C11H12O5 (P1): theory against experiment

### Volume
| source | value | notes |
|---|---|---|
| measured | 9.26 Å³/atom | 291 K, diffraction |
| r2SCAN+rVV10 | 8.46 Å³/atom | calculated |